[HSE] SrAl2O4 (P2_1), (100) biaxial strain, ε_∥ = -1.5%, ε_⊥ = 0: computed smallest direct gap = 6.194 eV [lab value: unstrained SrAl2O4 (P21): optical gap = 6.5 eV (onset of fundamental absorption in VUV spectra)]